{"formula": "ordered Ta0.5Nb0.5N", "sg": "Imm2, #44", "xc": "PET-MAD-S 1.6 (machine-learned potential)", "mean atomic volume [A^3/atom]": 10.8}
{"formula": "Sr2CuTeO6", "sg": "Fm-3m", "xc": "MACE-MPA-0 (machine-learned potential)", "mean atomic volume [A^3/atom]": 13.0, "experiment": "Sr2CuTeO6 (I4/m): volume 12.49 Å³/atom (diffraction)"}
{"formula": "Cu6ZnGe", "sg": "P-6m2, #187", "case": "(0001) in-plane biaxial strain of +1.6%", "xc": "GGA-PBEsol", "mean atomic volume [A^3/atom]": 12.3}
{"formula": "CsNaCd8Sb6", "sg": "Pmmm", "xc": "GGA-PBE", "mean atomic volume [A^3/atom]": 32.0}
{"formula": "wurtzite magnesium telluride", "xc": "PET-MAD-S 1.6 (machine-learned potential)", "mean atomic volume [A^3/atom]": 33.8, "experiment": "volume 33.00 Å³/atom (diffraction)"}
{"formula": "Co2Ni3Si10", "sg": "R-3m, #166", "xc": "LDA", "mean atomic volume [A^3/atom]": 12.5}
{"formula": "ThAu2", "sg": "P6/mmm", "case": "at 1.5 GPa", "xc": "r2SCAN+SOC", "mean atomic volume [A^3/atom]": 22.3, "experiment": "ThAu2 (P6/mmm) at ambient pressure: volume 22.06 Å³/atom (diffraction)"}
{"formula": "rock salt indium nitride", "sg": "Fm-3m, #225", "xc": "LAK", "remark": "doubtful: the cell isn't fully relaxed", "mean atomic volume [A^3/atom]": 12.9, "experiment": "InN (P63mc): volume 15.39 Å³/atom (diffraction)"}
{"formula": "CuPt-ordered Ga0.5Al0.5As", "xc": "SCAN", "mean atomic volume [A^3/atom]": 22.7}
{"formula": "GeSi2O6", "sg": "C222, #21", "case": "under uniaxial strain of +1% in the [100] direction", "xc": "rigid-ion Morse (force field)", "mean atomic volume [A^3/atom]": 14.9}
{"formula": "ordered Si0.5Ge0.5", "sg": "Imm2, #44", "xc": "r2SCAN+rVV10", "mean atomic volume [A^3/atom]": 21.2}
{"formula": "NaAs", "sg": "P4/mmm, #123", "xc": "MACE-MPA-0 (machine-learned potential)", "mean atomic volume [A^3/atom]": 20.7}
{"formula": "Ni3Sn2Sb2", "sg": "C2/m, #12", "case": "(100) in-plane biaxial strain of -2%", "xc": "GGA-PBEsol", "mean atomic volume [A^3/atom]": 17.5}
{"formula": "3C-SiC", "sg": "F-43m", "xc": "MS2", "mean atomic volume [A^3/atom]": 10.4, "experiment": "volume 10.35 Å³/atom (diffraction)"}
{"formula": "SrAl2ZrO6", "sg": "R32, #155", "xc": "MACE-MPA-0 (machine-learned potential)", "mean atomic volume [A^3/atom]": 10.5}
{"formula": "Al3PAsSb", "sg": "Imm2, #44", "xc": "GGA-PBEsol", "mean atomic volume [A^3/atom]": 23.9}